DFT results

orthorhombic C₁₀H₄F₂O₂Te [Pnma, No. 62]
functional: r²SCANh
computed energy gap: 3.65 eV

orthorhombic Cu₄MgCaO₆ [Pmm2, No. 25]
functional: PET-OMat-S (machine-learned potential)
min. optical phonon freq. at Γ (imag. as negative): 79.17 cm⁻¹

rhombohedral V₂Ti₂HfN₅ [R3m, No. 160]
functional: SevenNet-l3i5 (machine-learned potential)
elastic stiffness constant C44: 120.2 GPa
Poisson's ratio (Hill): 0.346
longitudinal acoustic velocity (polycrystalline average): 7.348 km s⁻¹
transverse wave speed cT in a polycrystalline solid: 3.566 km s⁻¹
elastic-constant Debye temperature TD: 560.8 K

KMgIrCl6 [P312], on the lattice of RbMgIrCl6
functional: DD-r²SCANH
strong-absorption onset (α = 10 μm⁻¹): 5.798 eV
optical reflectance for 589 nm light: 6.749 %
real part of the complex refractive index at 589 nm: 1.702
optical constant k at λ = 589 nm: 0.000
real part of the complex refractive index at 193 nm: 1.846
optical constant k at λ = 193 nm: 0.008

tetragonal SnInAuTe₄ [I4̄, No. 82]
functional: DFT-HSE06
computed smallest direct gap: 0.923 eV
directionally averaged hole effective mass (harmonic mean): 0.181 m0

rhombohedral copper indium diselenide [R3̄m, No. 166], under biaxial strain of +3% in the (0001) plane
functional: DFT-HSE06
V/N: 21.1 Å³ per atom
measured: unstrained CuInSe2 (I-42d): volume = 24.26 Å³/atom (diffraction)

tetragonal Al₄Cu₃Co [P4/mmm, No. 123]
functional: MACE-MPA-0 (machine-learned potential)
V/N: 12.7 Å³ per atom

cubic Hf₄BP₃ [Pm3̄m, No. 221], at 1.5 gigapascals
functional: DFT-r2SCAN
computed energy gap: 0.00 eV

CrMn2Pt [Fm-3m], on the lattice of CrMn2Co
functional: WC
remark: doubtful
computed energy gap: 0.00 eV

trigonal ordered CrS₁.₅Se₀.₅ [P3m1, No. 156]
functional: vdW-DF2
V/N: 19.0 Å³ per atom

tetragonal Al₂Mn [P4/mmm, No. 123], parallel spin alignment
functional: DFT (LDA)
remark: doubtful
V/N: 15.0 Å³ per atom

cubic uranium trisilicide [Pm3̄m, No. 221], under biaxial strain of +1% in the (001) plane
functional: DFT-HSE06
min. optical phonon freq. at Γ (imag. as negative): 183.2 cm⁻¹

orthorhombic CoIrZr [Imma, No. 74], biaxially strained by -1.5% in the (010) plane, cell otherwise fixed
functional: DFT-r2SCAN
electronic density of states near the Fermi level (within about 0.2 eV): 1.054 states/eV per atom
strain energy: 12.33 meV atom⁻¹
average of the two in-plane principal stresses (tension taken as positive): -8.915 GPa

monoclinic ordered Al₀.₂₅In₀.₇₅S [C2/m, No. 12], 0% unlike-species pairs, Cm ordering
functional: DFT-PBEsol
relative energy vs. Pm ordering: 7.951 meV atom⁻¹

orthorhombic AgK₃H₄ [Imm2, No. 44]
functional: HLE16
conduction-band effective mass: 0.90 m0

tetragonal AlCu₃Ni [I4mm, No. 107], at 2.5 gigapascals
functional: DFT-r2SCAN
V/N: 11.6 Å³ per atom